Simulation summary

Within HISS, orthorhombic MnFe₃Co (space group Cmmm, No. 65) (remark: doubtful: the run may have ended in a false, metastable or unconverged electronic or spin state) is found to have a net spin moment of 2.58 μ_B/atom.

the (10-11) rhombohedral Ag₃Ga₂ surface (space group R-3, No. 148) (12.0 Å thick) was studied in r²SCAN+SOC (remark: doubtful), where its DOS near EF (about ±0.2 eV) equals 0.285 states/eV per atom.

Ti5CrSi2 (space group P-4m2) was studied in MACE-MPA-0 (machine-learned potential), where its Hill-averaged shear modulus GH equals 85.39 GPa, its Young's modulus E in the Hill approximation equals 219.8 GPa, its highest Gamma-point phonon wavenumber of the calculated cell equals 356.4 cm-1, its alloy formation enthalpy from the Pm-3n parent compounds Ti₃Si and Cr₃Si equals -4.296 meV/atom, its isotropic Poisson ratio (VRH) equals 0.287 and its longitudinal wave speed cL in a polycrystal equals 7.565 km s⁻¹.

HfTaCN (space group R-3m) was studied in HISS, where its calculated band gap equals 0.00 eV.

In the lab, PtS2 (P-3m1) shows a volume of 18.26 Å³/atom (diffraction). 1T-platinum(IV) sulfide was studied in rev-vdW-DF2, where its V/N equals 18.1 Å³ per atom.

monoclinic ZrNb₂V₃Ir₂ (space group C2, No. 5) was studied in PET-MAD-S 1.6 (machine-learned potential), where its bulk modulus equals 182 GPa.

the (110) tetragonal Co₂ZnGe surface (space group P4/mmm, No. 123) (8.0 Å thick) was studied in r²SCAN, where its vacuum work function equals 4.83 eV.

monoclinic SrCaSCl₂ (space group P2/m, No. 10) was studied in HSE06+D3(BJ), where its formation energy equals -2.64 eV/atom.